- RbBr [P6₃/mmc]: DFT-r2SCAN calculated lowest direct bandgap 4.587 eV; vs experimental value: RbBr (rocksalt, Fm-3m): band gap = 7.4 eV
- SnSiO₄ [Pmma]: DFT-r2SCAN calculated lowest direct bandgap 2.783 eV
- normal spinel Zn₂SnO₄: DFT-PBE calculated lowest direct bandgap 0.457 eV
- CdHg2Te3 [Imm2], -3% biaxial strain in the (010) plane: mBJ calculated lowest direct bandgap 0.535 eV
- CdZn₂S₃ [P3m1], +0.8% biaxial strain in the (0001) plane: HSE06@PBE calculated lowest direct bandgap 2.521 eV
- H4MgCdO4, sheet, +2% biaxial strain in its plane: DFT-r2SCAN calculated lowest direct bandgap 3.351 eV
- ferroelectric orthorhombic ZrO₂: LDA+U calculated lowest direct bandgap 3.792 eV; vs experimental value: ZrO2 (monoclinic, P21/c): smallest direct gap = 5.3 eV (electron energy loss spectroscopy)
- Tl₄PbTe₃ [I4/mcm], +0.75% biaxial strain in the (001) plane: PBE0 calculated lowest direct bandgap 1.163 eV; vs experimental value: unstrained Tl4PbTe3 (tetragonal, I4/mcm): band gap = 0.19 eV (single crystal, ellipsometry / UV-vis diffuse reflectance)
- In₃Ga₂Al₂As₇ [R3m], +1% biaxial strain in the (0001) plane, other dimensions held: DFT-r2SCAN calculated lowest direct bandgap 0.431 eV
- Sr₂GaTaO₆ [I4/m], -1% biaxial strain in the (001) plane: HSE06@PBE calculated lowest direct bandgap 5.962 eV
- GeTiO₄ [F-43m], -1.5% biaxial strain in the (001) plane: B3LYP calculated lowest direct bandgap 6.319 eV
- BaPbTiSnO₆ [P4₂/mmc]: DFT-HSE06 calculated lowest direct bandgap 4.035 eV